Simulation summary

monoclinic TiHfGeSi<sub>3</sub> (C2, no. 5), (100) facet, 6.4 Å film by r2SCAN → electron work function 4.15 eV
trigonal Ti<sub>2</sub>CN (P-3m1, no. 164), (10-10) facet, 10.4 Å film by AM05 → electron work function 2.87 eV
tetragonal TiWO<sub>4</sub> (I-4m2, no. 119), (100) facet, 3.9 Å film by PBE → electron work function 4.05 eV
HfSiSe (P4/nmm), (100) surface, 9.0 Å film by HSEsol (remark: doubtful) → electron work function 4.70 eV
orthorhombic Nb<sub>2</sub>LiO<sub>5</sub> (Pmmn, no. 59), (010) facet, 6.1 Å film by PBEsol → electron work function 3.10 eV
TiNbO4 (Cmmm), (100) surface, 9.9 Å film by PBEsol → electron work function 4.81 eV
trigonal TaGeSi (P3<sub>2</sub>12, no. 153), (0001) facet, 13.4 Å film by LDA → electron work function 4.59 eV
trigonal Sn<sub>2</sub>GePb (P3m1, no. 156), (11-20) facet, 6.7 Å film by LDA → electron work function 4.65 eV
monoclinic Ni<sub>3</sub>Pt<sub>2</sub>Co (C2/m, no. 12), (100) facet, 12.8 Å film by PBE → electron work function 5.16 eV
tetragonal FeNaAs (P4/nmm, no. 129), (100) facet, 5.8 Å film by WC (remark: doubtful) → electron work function 2.89 eV [experiment: FeNaAs (P4/nmm): work function 2.45 eV (on the (001) face, by laser photoemission, on a cleaved crystal)]
AlBa<sub>2</sub>Sb, (010) slab, about 10 Å thick (on the ordered crystal's own axes) by PBEsol → electron work function 2.85 eV
TaZr<sub>2</sub>HfS<sub>8</sub>, ultrathin sheet by r2SCAN → electron work function 5.28 eV
monoclinic Ti<sub>2</sub>Hf (C2/m, no. 12), (110) facet, 11.5 Å film by PBE → electron work function 3.37 eV
orthorhombic Ni<sub>4</sub>As<sub>3</sub>Bi (Imm2, no. 44), (100) facet, 9.2 Å film by PBEsol → electron work function 4.71 eV
Sn<sub>2</sub>CuAu, (10-10) slab, about 7 Å thick, with Ge for the outermost Sn by PBEsol → electron work function 4.47 eV
alpha-MoSi2 (I4/mmm), (110) surface, 6.8 Å film by PBEsol → electron work function 4.27 eV [experiment: MoSi2 (I4/mmm): work function 4.73 eV]
tetragonal FeMnTe<sub>2</sub> (P-4m2, no. 115), ultrathin sheet, 2 layers by LDA → electron work function 4.45 eV
TiGeSi (F222), (110) surface, 4.3 Å film by PBE (remark: doubtful) → electron work function 3.92 eV
MoWGe<sub>2</sub>Si<sub>2</sub>, (100) slab, about 8 Å thick (on the ordered crystal's own axes), with Sn for the outermost Ge by PBEsol → electron work function 4.48 eV
tetragonal ordered Sc<sub>0.5</sub>In<sub>0.5</sub>N (P4/mmm, no. 123), (110) facet, 6.8 Å film by LDA → electron work function 4.08 eV
Heusler Ru<sub>2</sub>AlTi, (110) facet, 6.4 Å film by PBEsol → electron work function 4.71 eV
trigonal TaSi<sub>3</sub>C<sub>4</sub> (P3m1, no. 156), (11-20) facet, 4.7 Å film by r2SCAN → electron work function 4.67 eV
PtTe (R-3m), sheet, 2 layers by LDA → electron work function 4.78 eV
orthorhombic ordered Ta<sub>0.5</sub>Nb<sub>0.5</sub>Sb (Imm2, no. 44), (010) facet, 9.3 Å film by PBE → electron work function 4.54 eV
TaN, (10-10) slab, about 7 Å thick, with Nb for the outermost Ta by LDA → electron work function 4.27 eV
graphite (C) (P6<sub>3</sub>/mmc, no. 194), ultrathin sheet, 1 layer by rSCAN (remark: doubtful) → electron work function 4.38 eV [experiment: C (P63/mmc): work function 4.8 eV (film, 7 layers, Kelvin probe force microscopy in ultra-high vacuum)]
B1 SiC, (001) facet, 4.1 Å film by PBE → electron work function 4.65 eV [experiment: SiC (phase not stated): work function 3.5 eV (apparent (Richardson) work function, thermionic emission)]
orthorhombic ordered Zr<sub>0.5</sub>Ti<sub>0.5</sub>Si (Pmc2<sub>1</sub>, no. 26), (010) facet, 15.5 Å film by PBE → electron work function 3.75 eV
hexagonal ScLa<sub>3</sub>Ge<sub>3</sub> (P-6m2, no. 187), (11-20) facet, 11.7 Å film by r2SCAN → electron work function 3.04 eV
C14 Mg<sub>2</sub>Sr (P6<sub>3</sub>/mmc, no. 194), (10-10) facet, 5.6 Å film by PBE → electron work function 2.71 eV
trigonal VTi<sub>2</sub>CN<sub>2</sub> (P3m1, no. 156), (11-20) facet, 4.4 Å film by PBEsol → electron work function 3.74 eV
monoclinic YCI (C2/m, no. 12), ultrathin sheet, 2 layers by r2SCAN+rVV10 → electron work function 4.38 eV